DFT (r2SCAN) run on tetragonal Cu3Se4Si(0 0 1) surface (space group I-42m, no. 121) finished: adsorption energy of H2O by r2SCAN = -0.44 eV, adsorption energy of NH3 by r2SCAN = -0.73 eV, adsorption energy of H2O less that of NH3 by r2SCAN = 0.286 eV
an estimate of Ce³⁺'s light (PBEsol ΔSCF and a learned potential's force constants) run on orthorhombic BaKPS4 (space group Pnma, no. 62) finished: estimated Stokes shift of Ce³⁺ = 0.41 eV, estimated width of each of Ce³⁺'s two emission bands at 300 K = 252 meV
DFT (r2SCAN) run on cubic BEuPd3 (space group Pm-3m, no. 221) finished: density = 9.81 g/cm³, energy above competing phases = 134 meV/atom, cohesive energy = 4.65 eV/atom, states at Fermi level = 1.06 per eV per atom
r2SCAN+rVV10, against HSE06's band edges run on cubic ordered Cd0.875Zn0.125Te (space group F-43m, no. 216), interstitial Mn atom finished: defect's deepest level, from the nearer band edge = 0.18 eV